{"compound": "FeCo3Ni3", "space_group": "P63/m", "method": "DFT-r2SCAN", "volume [Å³ per atom]": 10.7}
{"compound": "SrTi2HfO6", "space_group": "P4/mmm", "system": "at 2 GPa", "method": "DFT (LDA)", "volume [Å³ per atom]": 11.0}
{"compound": "Co₄Ru₅Nb₃", "space_group": "Pmmm, No. 47", "method": "MACE-MPA-0 (machine-learned potential)", "volume [Å³ per atom]": 13.7}
{"compound": "FeB4", "space_group": "Pnnm", "system": "+1% uniaxial strain along [010]", "method": "DFT-r2SCAN", "volume [Å³ per atom]": 7.2, "expt.": "unstrained FeB4 (Pnnm): volume = 7.28 Å³/atom (diffraction)"}
{"compound": "C28H18N2O2", "space_group": "P21/c", "system": "at 4.5 GPa", "method": "r2SCAN+D4", "volume [Å³ per atom]": 7.8, "expt.": "C28H18N2O2 (P21/c) at ambient pressure: volume = 9.75 Å³/atom (296 K, diffraction)"}
{"compound": "Pt₇Zr", "space_group": "Fm3̄m, No. 225", "system": "uniaxial strain ε = +1.5% along [111]", "method": "GFN1-xTB (tight binding)", "volume [Å³ per atom]": 18.2}
{"compound": "NbMo2S3Se3", "space_group": "P3m1", "system": "-1% uniaxial strain along [1-100]", "method": "r2SCAN+D3(BJ)", "volume [Å³ per atom]": 19.4}
{"compound": "CdZnAu₄O₈", "space_group": "F4̄3m, No. 216", "method": "DFT (LDA)", "volume [Å³ per atom]": 13.0}